compound & space group & functional & remark & result & measured \\
\hline
Mn1 Na6 O4 & P6$_{3}$mc & r²SCAN+U & - & dE_g/dP 38.7 meV/GPa; calculated ∂E$_{g}$/∂(ln V) -2.25 eV; calculated a$_{V}$ (lowest direct gap) -2.46 eV; logarithmic derivative of the magnetic moment with respect to volume 0.01; bulk modulus under hydrostatic loading 58.2 GPa & - \\
Cs3 Ge1 S3 & C2/m & r²SCAN+rVV10 & - & dE_g/dP 53.4 meV/GPa; calculated ∂E$_{g}$/∂(ln V) -1.13 eV; calculated a$_{V}$ (lowest direct gap) -1.21 eV; bulk modulus under hydrostatic loading 21.2 GPa & - \\
Cr1 Mg5 Se6 & C2/m & DFT-r2SCAN & - & dE_g/dP -13.6 meV/GPa; calculated ∂E$_{g}$/∂(ln V) 0.91 eV; calculated a$_{V}$ (lowest direct gap) 0.84 eV; logarithmic derivative of the magnetic moment with respect to volume 0.13; bulk modulus under hydrostatic loading 67.0 GPa & - \\
C$_{2}$H$_{6}$N$_{8}$O$_{3}$Pb & P2$_{1}$/c & r²SCAN+rVV10 & - & dE_g/dP -103 meV/GPa; calculated ∂E$_{g}$/∂(ln V) 2.67 eV; calculated a$_{V}$ (lowest direct gap) 2.88 eV; bulk modulus under hydrostatic loading 25.8 GPa & - \\
cubic cesium perchlorate & - & DFT-r2SCAN & - & dE_g/dP 154 meV/GPa; calculated ∂E$_{g}$/∂(ln V) -2.11 eV; calculated a$_{V}$ (lowest direct gap) -2.12 eV; bulk modulus under hydrostatic loading 13.6 GPa & CsClO4 (Pnma): bulk modulus = 15 GPa \\
tin tungstate & P2$_{1}$/c & DFT-r2SCAN & - & dE_g/dP -33.6 meV/GPa; calculated ∂E$_{g}$/∂(ln V) 1.87 eV; calculated a$_{V}$ (lowest direct gap) 1.57 eV; bulk modulus under hydrostatic loading 55.6 GPa & SnWO4 (Pnna): bulk modulus = 73.6 GPa (synchrotron powder XRD in a diamond-anvil cell) \\
As1 Pr1 Te1 & Pnma & r²SCAN+rVV10 & 4f levels left out & dE_g/dP -2.1 meV/GPa; calculated ∂E$_{g}$/∂(ln V) 0.14 eV; calculated a$_{V}$ (lowest direct gap) -0.40 eV; bulk modulus under hydrostatic loading 66.6 GPa & - \\
LiNbO2 & P63/mmc & DFT-r2SCAN & - & dE_g/dP 5.4 meV/GPa; calculated ∂E$_{g}$/∂(ln V) -0.86 eV; calculated a$_{V}$ (lowest direct gap) -0.86 eV; bulk modulus under hydrostatic loading 158 GPa & - \\